{"compound": "LaMnSi2", "space_group": "Cmcm", "measured": "saturation moment per atom = 0.45 μB (powder, 4.2 K, magnetisation extrapolated to infinite field)", "method": "r2SCAN", "net magnetization [Bohr magnetons per atom]": 0.00}
{"compound": "monoclinic Lu2RuO5", "space_group": "C2/m", "method": "HSE06", "net magnetization [Bohr magnetons per atom]": 0.00}
{"compound": "monoclinic Mg3SbP", "space_group": "C2/m", "method": "r²SCAN+rVV10", "net magnetization [Bohr magnetons per atom]": 0.00}
{"compound": "monoclinic LiMgGaAlPbBi", "space_group": "Pm", "method": "r2SCAN", "net magnetization [Bohr magnetons per atom]": 0.00}
{"compound": "rhombohedral Ni2Sn3O8", "space_group": "R-3m", "method": "r²SCAN+U", "net magnetization [Bohr magnetons per atom]": 0.00}
{"compound": "trigonal CoC", "space_group": "P-3m1", "method": "r²SCAN+rVV10", "remark": "the magnetic order is undecided", "net magnetization [Bohr magnetons per atom]": 0.89}
{"compound": "tetragonal Ba2Mn3Sb2O2", "space_group": "I4/mmm", "method": "r2SCAN", "net magnetization [Bohr magnetons per atom]": 0.00}
{"compound": "orthorhombic PaNiAg4", "space_group": "Cmcm", "method": "r2SCAN", "remark": "the magnetic order is undecided", "net magnetization [Bohr magnetons per atom]": 0.10}
{"compound": "orthorhombic TiTaN3", "space_group": "Cmcm", "method": "r2SCAN", "net magnetization [Bohr magnetons per atom]": 0.00}
{"compound": "orthorhombic Ta2Bi2O", "space_group": "Cmmm", "method": "r²SCAN+rVV10", "net magnetization [Bohr magnetons per atom]": 0.00}
{"compound": "Mn4Tl3As4", "space_group": "I4/mmm", "method": "r2SCAN", "net magnetization [Bohr magnetons per atom]": 0.00}
{"compound": "B6O3N4", "space_group": "Fdd2", "method": "r2SCAN", "net magnetization [Bohr magnetons per atom]": 0.00}
{"compound": "Ag2Nb2S5", "space_group": "Pnma", "method": "r²SCAN+rVV10", "net magnetization [Bohr magnetons per atom]": 0.00}
{"compound": "L12 ZrIr3", "method": "r2SCAN", "net magnetization [Bohr magnetons per atom]": 0.00}
{"compound": "hexagonal Nb2CN", "space_group": "P63/mmc", "method": "PBEsol", "net magnetization [Bohr magnetons per atom]": 0.00}
{"compound": "CuInO", "space_group": "P1", "method": "r2SCAN", "net magnetization [Bohr magnetons per atom]": 0.00}